| crystal | symmetry | system | experimental value | method | result |
|---|---|---|---|---|---|
| BiRuO3 | R3c | - | - | DFT (PBE) | unit cell dimension a 5.793 angstrom; c 12.75 angstrom; mass per unit volume 9.630 g/cc; average nearest-neighbor distance ⟨dNN⟩ 2.128 angstrom; average distance from Bi to its 6 nearest neighbors 2.414 angstrom |
| GdYSb2 | R-3m | zirconium-on-gadolinium substitution, substituted fraction x = 1/7 | - | DFT (PBE) | unit cell dimension a 4.386 angstrom; c 21.47 angstrom; ⟨dNN⟩ (dopant site, 6-fold coordination) 3.005 angstrom; per-atom volume change ΔV/V0 -1.711 % |
| TaNbTe2Se2 | - | 2D sheet | - | DFT (PBE) | unit cell dimension a 3.573 angstrom; unit-cell parameter b 6.242 angstrom; average nearest-neighbor distance ⟨dNN⟩ 2.676 angstrom; height difference Δz between the highest and lowest atoms 3.646 angstrom; average distance from Nb to its 6 nearest neighbors 2.744 angstrom |
| Ti3Mo3C2P4 | P-3m1 | - | - | r2SCAN meta-GGA | unit cell dimension a 3.168 angstrom; c 18.41 angstrom |
| AlB2P3 | P3m1 | Zn substituting for B (site 1 of 2), 1 in 8 | - | DFT (PBE) | unit cell dimension a 3.451 angstrom; c 8.772 angstrom; ⟨dNN⟩ (dopant site, 4-fold coordination) 2.252 angstrom; per-atom volume change ΔV/V0 3.655 % |
| Li2AlGa2As | P3m1 | - | - | DFT (PBEsol) | unit cell dimension a 4.282 angstrom; c 6.768 angstrom; mass per unit volume 3.943 g/cc; average nearest-neighbor distance ⟨dNN⟩ 2.647 angstrom; shortest interatomic contact 2.523 angstrom |
| CdI2-type stannic selenide | - | - | a = 3.808, c = 6.129 Å (powder X-ray diffraction), density 6.01 g/cm³ (trigonal) | r2SCAN+D3(BJ) | unit cell dimension a 3.826 angstrom; c 6.221 angstrom; mass per unit volume 5.825 g/cc; average nearest-neighbor distance ⟨dNN⟩ 2.713 angstrom; mean spacing of neighbouring layers 6.221 angstrom |
| NbWSe2Te2 | P3m1 | vanadium-on-tungsten substitution, substituted fraction x = 1/4 | - | rev-vdW-DF2 | unit cell dimension a 3.499 angstrom; c 13.32 angstrom; ⟨dNN⟩ (dopant site, 6-fold coordination) 2.612 angstrom; per-atom volume change ΔV/V0 -0.222 % |
| InGaSb2 | P3m1 | - | - | DFT (PBEsol) | unit cell dimension a 4.453 angstrom; c 7.354 angstrom |
| wolframite-type scandium orthotantalate | P2/c | - | - | DFT (PBE) | unit cell dimension a 4.833 angstrom; unit-cell parameter b 5.749 angstrom; c 5.151 angstrom; mass per unit volume 6.730 g/cc; average nearest-neighbor distance ⟨dNN⟩ 1.969 angstrom; conventional unit cell angle β 91.37 degrees |
| soda niter (NaNO3) | - | mercury-on-sodium substitution, substituted fraction x = 1/8 | - | r2SCAN meta-GGA | unit cell dimension a 5.114 angstrom; c 16.55 angstrom; ⟨dNN⟩ (dopant site, 6-fold coordination) 2.590 angstrom; per-atom volume change ΔV/V0 3.814 % |
| InGaAlAs3 | P3m1 | - | - | DFT (PBEsol) | unit cell dimension a 4.115 angstrom; c 10.07 angstrom |
| Hf8C3N5 | P-1 | - | - | r2SCAN meta-GGA | unit cell dimension a 3.178 angstrom; unit-cell parameter b 6.334 angstrom; c 10.03 angstrom |
| L10 NiPt | P4/mmm | - | - | DFT (PBE) | unit cell dimension a 2.719 angstrom; c 3.624 angstrom; mass per unit volume 15.73 g/cc; average nearest-neighbor distance ⟨dNN⟩ 2.642 angstrom; shortest interatomic contact 2.642 angstrom |
| MoSSe | P-3m1 | tellurium-on-sulfur substitution, substituted fraction x = 1/8 | - | PBE+D3(BJ) | unit cell dimension a 3.228 angstrom; c 12.60 angstrom; ⟨dNN⟩ (dopant site, 3-fold coordination) 2.690 angstrom; per-atom volume change ΔV/V0 2.730 % |
| Cu3Sn | Pmmn | - | a = 4.32, b = 5.49, c = 4.74 Å (diffraction, on the paper's own axes), density 8.9 g/cm³ (orthorhombic Cu3Ti type) | DFT (PBE) | unit cell dimension a 4.341 angstrom; unit-cell parameter b 5.550 angstrom; c 4.870 angstrom; mass per unit volume 8.757 g/cc; average nearest-neighbor distance ⟨dNN⟩ 2.649 angstrom; shortest interatomic contact 2.617 angstrom |
| Zr3Cu4Si2 | P-62m | - | a = 6.372, c = 3.98 Å (diffraction) | DFT (PBEsol) | unit cell dimension a 6.302 angstrom; c 3.957 angstrom; mass per unit volume 7.125 g/cc; average nearest-neighbor distance ⟨dNN⟩ 2.490 angstrom; average distance from Cu to its 9 nearest neighbors 2.643 angstrom |
| SrGa2Al2 | C2/m | - | - | DFT (PBEsol) | unit cell dimension a 11.81 angstrom; unit-cell parameter b 4.405 angstrom; c 8.808 angstrom; conventional unit cell angle β 112.4 degrees |
| CdAg | P-6m2 | - | - | DFT (PBEsol) | unit cell dimension a 2.991 angstrom; c 4.706 angstrom; mass per unit volume 10.03 g/cc; average nearest-neighbor distance ⟨dNN⟩ 2.919 angstrom; shortest interatomic contact 2.919 angstrom |
| Be2Al3GaO8 | Pm | - | - | DFT (PBE) | unit cell dimension a 7.629 angstrom; unit-cell parameter b 2.976 angstrom; c 7.641 angstrom |
| Ga4PN3 | P-43m | selenium-on-phosphorus substitution, substituted fraction x = 1/4 | - | DFT (PBEsol) | unit cell dimension a 4.757 angstrom; ⟨dNN⟩ (dopant site, 4-fold coordination) 2.356 angstrom; per-atom volume change ΔV/V0 0.944 % |
| GaIn2P2As | P3m1 | Cd substituting for Ga, 1 in 4 | - | DFT-LDA | unit cell dimension a 4.079 angstrom; c 10.04 angstrom; ⟨dNN⟩ (dopant site, 4-fold coordination) 2.552 angstrom; per-atom volume change ΔV/V0 1.314 % |
| MnB2 (manganese diboride) | P6/mmm | iron-on-manganese substitution, substituted fraction x = 1/8 | - | DFT (PBEsol) | unit cell dimension a 2.978 angstrom; c 2.894 angstrom; ⟨dNN⟩ (dopant site, 12-fold coordination) 2.246 angstrom; per-atom volume change ΔV/V0 -0.120 % |
| rock-salt lead monotelluride | - | - | a = 6.46 Å (cubic, 298 K) | r2SCAN meta-GGA | unit cell dimension a 6.535 angstrom |
| Mo2GaC MAX phase | - | boron-on-carbon substitution, doped with 25% boron, biaxially strained by -0.75% in the ordered crystal's own (0001) plane | - | DFT (PBEsol) | unit cell dimension a 3.013 angstrom; c 13.20 angstrom; ⟨dNN⟩ (dopant site, 6-fold coordination) 2.138 angstrom; per-atom volume change ΔV/V0 0.177 % |
| hcp elemental iron | - | - | Fe (bcc, Im-3m): density 7.874 g/cm³ (293 K) | DFT (PBEsol) | unit cell dimension a 2.427 angstrom; c 3.840 angstrom; mass per unit volume 9.468 g/cc; average nearest-neighbor distance ⟨dNN⟩ 2.377 angstrom; shortest interatomic contact 2.377 angstrom |
| LaY2LuO6 | P3m1 | zirconium-on-yttrium substitution (4-fold site), substituted fraction x = 1/6 | - | DFT (PBE) | unit cell dimension a 3.701 angstrom; c 11.84 angstrom; ⟨dNN⟩ (dopant site, 4-fold coordination) 2.168 angstrom; per-atom volume change ΔV/V0 -1.011 % |
| C15 MgZn2 | Fd-3m | Ti substituting for Mg, 1 in 8 | - | r2SCAN meta-GGA | unit cell dimension a 7.246 angstrom; ⟨dNN⟩ (dopant site, 16-fold coordination) 2.983 angstrom; per-atom volume change ΔV/V0 -1.129 % |
| hexagonal gadolinium trichloride | - | - | a = 7.36, c = 4.11 Å (hexagonal), density 4.52 g/cm³ (hexagonal, 273 K) | DFT (PBE) | unit cell dimension a 7.562 angstrom; c 4.056 angstrom; mass per unit volume 4.358 g/cc; average nearest-neighbor distance ⟨dNN⟩ 2.814 angstrom; shortest interatomic contact 2.814 angstrom |
| BaSnS2 | P21/c | - | a = 6.092, b = 12.162, c = 6.246 Å (monoclinic, P21/c setting, powder XRD, on the paper's own axes), density 4.65 g/cm³ (monoclinic, calculated from X-ray cell) | DFT (PBEsol) | unit cell dimension a 6.046 angstrom; unit-cell parameter b 12.04 angstrom; c 6.196 angstrom; mass per unit volume 4.749 g/cc; average nearest-neighbor distance ⟨dNN⟩ 2.693 angstrom; conventional unit cell angle β 96.82 degrees |
| RbNa2BO3 | Pmmn | germanium-on-boron substitution, substituted fraction x = 1/4 | - | r2SCAN meta-GGA | unit cell dimension a 5.737 angstrom; unit-cell parameter b 6.235 angstrom; c 5.637 angstrom; ⟨dNN⟩ (dopant site, 3-fold coordination) 1.767 angstrom; per-atom volume change ΔV/V0 6.048 % |
| Al4P2AsSb | Cm | - | - | DFT (PBE) | unit cell dimension a 13.47 angstrom; unit-cell parameter b 4.058 angstrom; c 7.026 angstrom; mass per unit volume 3.217 g/cc; average nearest-neighbor distance ⟨dNN⟩ 2.436 angstrom; conventional unit cell angle β 100.0 degrees |